DFT results

Compound, Symmetry, Case, Functional, Theoretical E_g^dir [eV], lab value
monoclinic Ga2O3, -, "(001) facet, 22.3 Å film", DFT-r2SCAN, 1.918, "bulk Ga2O3 (β, C2/m): smallest direct gap = 4.9 eV (ARPES)"
SnSSe, C2/m, -, rev-vdW-DF2, 0.982, -
MoSSe, P-3m1, "atomically thin sheet, 1 layer", HSE06@PBE, 2.321, -
trirutile MgTa2O6, -, "(001) facet, 13.9 Å film", DFT-PBE, 2.774, bulk MgTa2O6 (P42/mnm): band gap = 4.28 eV (absorption edge in optical transmission)
PtSiS, P213, "(001) surface, 11.7 Å film", HSE06@PBE, 1.271, -
Bi3SbTe6, Cm, -, PBE0@PBE, 1.200, -
ordered Ge0.25Si0.75O2, Cmmm, "(100) facet, 9.1 Å film", HSE06@PBE, 4.825, -
GaTe, R3m, "atomically thin sheet, 4 layers", HSE06@PBE, 1.391, "GaTe (P63/mmc): smallest direct gap = 1.45 eV (film, optical transmission)"
ordered In0.5Al0.5As0.5Sb0.5, P3m1, "(11-20) facet, 6.5 Å film", DFT (LDA), 1.035, -
Bi2Te2Se, R-3m, "atomically thin sheet, 1 layer", DFT (LDA), 1.161, bulk Bi2Te2Se (R-3m): band gap = 0.3 eV
ScInN2, Pmmn, -, DFT-PBE, 1.809, -
ordered Ge0.25Si0.75, R3m, "(11-20) facet, 9.7 Å film, hydrogen-capped", DFT-r2SCAN, 1.258, -
CdI2-type HfSe2, -, "atomically thin sheet, 3 layers", HSE06@PBE, 2.391, "bulk HfSe2 (1T, P-3m1): smallest direct gap = 2.02 eV (reflectivity)"
alpha-LiAlO2, -, "(11-20) facet, 8.5 Å film", HSE06@PBE, 5.199, -
MgPbO2, P4mm, "sheet, 2 layers", HSE06@PBE, 3.385, -
In3P2Sb, Imm2, -, DFT-HSE06, 0.679, -
ordered Mg0.5Zn0.5O, P3m1, "(11-20) facet, 6.6 Å film", HSE06@PBE, 3.924, "Mg0.5Zn0.5O (alloy, P63mc): band gap = 4.5 eV (film)"
LuY2Ni3Sb3, P3m1, "(11-20) surface, 9.0 Å film", DFT-HSE06, 0.478, -
BiSbSe2Te, R3m, "sheet, 1 layer", DFT-HSE06, 1.739, "bulk BiSbSe2Te (tetradymite solid solution, R-3m): band gap = 0.3 eV (77 K, scanning tunneling spectroscopy)"
Na3Bi, Fm-3m, "(110) surface, 5.4 Å film", DFT-HSE06, 0.375, "Na3Bi (monolayer (single triple layer), (001) oriented, P63/mmc): band gap = 0.44 eV (monolayer, film, 5 K, scanning tunnelling spectroscopy)"
epsilon-GaSe, -, "atomically thin sheet, 3 layers", r2SCAN+D3(BJ), 1.714, "bulk GaSe (2H epsilon layered hexagonal, P-6m2): smallest direct gap = 2.02 eV (300 K, optical absorption)"
ZnSnO3, C2/m, "(001) facet, 6.0 Å film", DFT-PBE, 1.874, "bulk ZnSnO3 (R-3): optical gap = 3.7 eV (at an unstated temperature, by optical absorption)"
In3PAs2, P3m1, -, HSEsol, 0.636, "In3PAs2 (alloy, F-43m): band gap = 0.7 eV (0 K, transmission edge and photoluminescence)"
thortveitite-type In2Si2O7, -, "(110) facet, 10.4 Å film", HSE06@PBE, 4.353, -